DFT results

GW (G0W0@r2SCAN) run on Mg2In2Te5 (P-3m1) finished: theoretical band gap = 1.3 eV
Boltzmann equation in PET-MAD, on a structure that the potential relaxed and DFT didn't run on Cs3AgGe4 (Pmmn), temperature: 300 finished: share of the lattice thermal conductivity that is tunnelling between modes at 300 K by the Boltzmann equation in a learned potential = 32 %, share of the heat-carrying phonons' scattering that is by four-phonon collisions at 300 K by the Boltzmann equation in a learned potential = 20 %, free path beyond which half of the heat is carried at 300 K by the Boltzmann equation in a learned potential = 3.4 nm
a calculation of effective masses (r2SCAN on HSE06+D3's structure, without spin-orbit coupling) run on ClLuTe (Cmcm) finished: mean hole mass = 0.40 mₑ, density-of-states mass of the electrons = 1.20 mₑ, electron mass in the lightest direction = 0.41 mₑ, electron mass in the heaviest direction = 1.51 mₑ, electrons' distance to the next band at their edge = 0.37 eV, density-of-states mass of the holes = 0.63 mₑ
PBEsol run on B3RuZr (Cmcm) finished: density = 7.60 g/cm³, states at Fermi level = 0.29 per eV per atom
r2SCAN+rVV10 run on SbPO4 (P21/m) (remark: without LO-TO splitting) finished: highest zone-center phonon = 1105 cm-1 [experimental value: highest zone-centre phonon = 1053 cm⁻¹ (monoclinic layered, powder, 300 K, Raman scattering)]
r2SCAN+rVV10 run on F2KNbO2 (Cmc21) finished: volume = 15 Å³/atom
PBEsol run on CuHfScZn (P4mm) finished: formation energy = -0.2 eV/atom
HSE06 run on Ca3PSb (Pm-3m) finished: theoretical least direct gap = 1.22 eV
r2SCAN with spin-orbit coupling run on BLiTe2 (I-42d) finished: spin splitting at the valence edge in r2SCAN = 42 meV, Rashba coefficient of the valence edge in r2SCAN = 0.66 eV Å, share of the valence edge's spins on one axis in r2SCAN = 50 %, overall share of the valence edge's spins on one axis in r2SCAN = 50 %, spin splitting at the conduction edge in r2SCAN = 0.000 meV
r2SCAN run on Ni4P (P-421c) finished: density = 8.15 g/cm³, energy above competing phases = 79 meV/atom, cohesive energy = 4.67 eV/atom, states at Fermi level = 0.84 per eV per atom [experimental value: Ni4P (amorphous): density = 8.13 g/cm³]
r2SCAN run on AsBi2O8Ta (I-4) finished: volume = 13 Å³/atom
r2SCAN+rVV10 run on cubic K2O3Sn2 finished: volume = 20 Å³/atom [experimental value: K2O3Sn2 (R-3m): volume = 21.28 Å³/atom (diffraction)]
r2SCAN, from the optical spectrum run on BaGe3Sn (I4mm) finished: plasma energy of the free electrons = 5.19 eV
r2SCAN run on BaCdOS (Pnma) finished: density = 5.06 g/cm³, cohesive energy = 4.09 eV/atom
HSE06 run on CsN6Rb (P4/nbm) finished: theoretical least direct gap = 5.33 eV, theoretical band gap with spin-orbit coupling = 5.33 eV
r2SCAN run on Co3LuO6 (P212121) finished: density = 7.92 g/cm³, energy above competing phases = 1 meV/atom, cohesive energy = 5.51 eV/atom
r2SCAN+rVV10 run on BaHNSr (R3m) finished: volume = 21 Å³/atom
G0W0@r2SCAN run on matlockite-type bismuth oxybromide, start: r²SCAN finished: least direct gap by G0W0 from r2SCAN = 3.90 eV, excess of the least direct gap over the band gap by G0W0 from r2SCAN = 0.39 eV [experimental value: smallest direct gap = 3.0 eV (293 K, optical absorption)]
r2SCAN+rVV10 run on BrCu2Na2S2 (R-3m) finished: volume = 19 Å³/atom
r2SCAN run on Ba2Nb3O12V (P1) finished: formation energy = -3.0 eV/atom
r2SCAN+rVV10 run on AcCuSb2 (P4/nmm) finished: volume = 27 Å³/atom
r2SCAN+U+rVV10 run on cubic potassium manganese chloride finished: magnetic moment = 0.0 μB/atom
a learned potential, Reuss's bound at 300 K, on a structure that the potential relaxed and DFT didn't run on Co3MnO4 (Cmmm) finished: Reuss bulk modulus at 300 K by a learned potential = 175.8 GPa
linear response in PBEsol run on Sr6MgCd (P4/mmm) finished: electron-phonon coupling λ = 0.18
HSE06 run on Cl4Cs2I2Pd (I4/mmm) finished: theoretical least direct gap = 1.82 eV
r2SCAN+rVV10 run on C4KTl (Cmmm) finished: formation energy = 0.0 eV/atom
PBEsol run on CrB-type yttrium monosilicide (Cmcm) finished: logarithmic mean energy of the phonons that couple = 22.4 meV, product of λ and the phonons' mean square energy = 168 meV²
r2SCAN+rVV10 run on CaGe2Ir2 (I4/mmm) finished: formation energy = -0.7 eV/atom
r2SCAN run on HPt3Y (Pm-3m) finished: volume = 14 Å³/atom
r2SCAN+rVV10 run on InSb5 (P-3m1) finished: volume = 29 Å³/atom
r2SCAN run on Ge3La2Rh (P-6m2) finished: density = 7.13 g/cm³, energy above competing phases = 130 meV/atom, cohesive energy = 5.00 eV/atom, states at Fermi level = 0.74 per eV per atom
r2SCAN run on GaCr3S6 (R3) finished: hole mass in the heaviest direction = 1.59 mₑ, holes' distance to the next band at their edge = 0.23 eV, electrons' least distance to the next band, among the states near their edge = 0.22 eV, holes' least distance to the next band, among the states near their edge = 0.14 eV